Relaxed structures from a DFT study of C on B's site in BN (F-43m)

They can include metastable forms and reference structures, such as a clean host or a free molecule. Learned potentials proposed many of the starting structures, and made any amorphous part.

A periodic cell (B63CN64, charge -1), relaxed in r2SCAN with forces of up to 0.10 eV/Å left:
128
Lattice="-7.2194 0 7.2194 0 7.2194 7.2194 -7.2194 7.2194 0" pbc="T T T"
B -3.603 1.806 1.808
B -5.413 3.615 1.807
B -7.203 5.437 1.804
B -9.001 7.234 1.804
N -2.704 2.706 2.707
N -4.512 4.514 2.707
N -6.311 6.329 2.708
N -8.109 8.126 2.708
B -5.411 1.806 3.618
B -7.217 3.614 3.615
B -3.608 3.611 3.612
B -9.017 5.421 3.612
B -5.415 5.425 3.607
B -10.824 7.221 3.615
B -7.212 7.226 3.606
B -9.012 9.023 3.607
N -4.511 2.708 4.514
N -6.314 4.514 4.513
N -2.708 4.509 4.51
N -8.116 6.321 4.516
N -4.515 6.319 4.51
N -9.923 8.123 4.513
N -6.311 8.127 4.515
N -8.118 9.923 4.51
B -7.202 1.801 5.44
B -9.016 3.61 5.423
B -5.413 3.606 5.427
B -10.826 5.422 5.423
B -7.215 5.416 5.418
B -3.622 5.414 5.416
B -0.028 5.421 5.423
B -12.636 7.236 5.44
B -9.021 7.222 5.418
B -5.411 7.223 5.415
B -1.797 7.19 5.422
B -10.832 9.024 5.426
B -7.215 9.026 5.415
B -9.023 10.816 5.416
N -6.31 2.708 6.328
N -8.116 4.515 6.321
N -4.514 4.511 6.318
N -9.921 6.322 6.322
N -6.313 6.319 6.319
N -2.74 6.308 6.31
N -11.729 8.127 6.327
N -8.118 8.123 6.321
N -4.51 8.126 6.319
N -9.927 9.924 6.318
N -6.312 9.928 6.319
N -8.129 11.697 6.31
C -0.356 6.863 6.866
B -9 1.8 7.237
B -10.824 3.614 7.223
B -7.211 3.604 7.227
B -12.637 5.438 7.237
B -9.021 5.415 7.224
B -5.411 5.413 7.225
B -1.796 5.421 7.191
B -10.834 7.227 7.228
B -7.215 7.221 7.224
B -3.611 7.213 7.216
B -9.024 9.027 7.224
B -5.411 9.028 7.22
B -10.826 10.831 7.232
B -7.224 10.826 7.216
B -12.639 9.017 7.274
N -8.109 2.708 8.126
N -9.924 4.513 8.124
N -6.31 4.515 8.127
N -11.729 6.328 8.127
N -8.119 6.319 8.124
N -4.509 6.319 8.126
N -9.922 8.127 8.127
N -6.313 8.125 8.124
N -2.7 8.121 8.122
N -8.119 9.928 8.126
N -4.508 9.929 8.122
N -11.705 9.952 8.133
N -9.931 11.727 8.121
N -6.316 11.738 8.122
N -8.135 13.521 8.104
N -13.44 8.217 8.215
B -9.013 3.605 9.025
B -10.832 5.424 9.026
B -7.214 5.414 9.028
B -9.024 7.223 9.029
B -5.41 7.218 9.029
B -12.64 7.272 9.018
B -14.385 9.017 9.018
B -10.824 9.036 9.038
B -7.219 9.028 9.029
B -12.62 10.833 9.038
B -9.023 10.838 9.025
B -10.819 12.633 9.026
N -8.119 4.511 9.923
N -9.927 6.318 9.923
N -6.312 6.319 9.928
N -8.118 8.126 9.928
N -4.508 8.122 9.929
N -9.913 9.935 9.936
N -6.315 9.93 9.93
N -11.721 11.743 9.937
N -8.116 11.744 9.923
N -9.913 13.541 9.923
N -11.705 8.131 9.953
N -13.525 9.952 9.953
B -9.024 5.413 10.819
B -10.825 7.23 10.834
B -7.224 7.214 10.828
B -12.621 9.036 10.836
B -9.023 9.024 10.84
B -14.427 10.832 10.833
B -10.82 10.836 10.838
B -12.633 12.635 10.84
N -8.128 6.31 11.697
N -9.929 8.121 11.727
N -6.315 8.123 11.737
N -11.721 9.936 11.744
N -8.115 9.923 11.744
N -13.535 11.728 11.727
N -9.919 11.738 11.738
N -11.734 13.542 11.745
B -10.819 9.023 12.636
B -12.633 10.838 12.637
N -8.134 8.104 13.522
N -9.914 9.922 13.541
N -11.734 11.744 13.541
N -13.553 13.523 13.523
